[r2SCAN meta-GGA] tetragonal Cs2MgH4 in I4/mmm: ion-clamped dielectric constant (r²SCAN) = 3.45
[r²SCAN+rVV10] monoclinic LiCuNbBr7 in C2: total magnetic moment per atom = 0.00 μ_B/atom
[r²SCAN+rVV10] rhombohedral NaBiF6 in R-3: volume per atom = 14.7 Å³ per atom; vs observed: volume = 16.36 Å³/atom (diffraction)
[r²SCAN+U] monoclinic TlMnO3 in C2/m: density ρ = 6.43 g/cm³
[r2SCAN meta-GGA] tetragonal CsTl2F7 in I4/mmm: formation energy = -2.16 eV/atom
[r2SCAN meta-GGA] rhombohedral NaSnS2 in R-3m: formation energy = -0.81 eV/atom
[r2SCAN meta-GGA] La2Au in Pnma: total magnetic moment per atom = 0.00 μ_B/atom
[r²SCAN+rVV10] orthorhombic KCaInSb2 in Cmme: density ρ = 3.91 g/cm³, cohesive energy = 2.90 eV/atom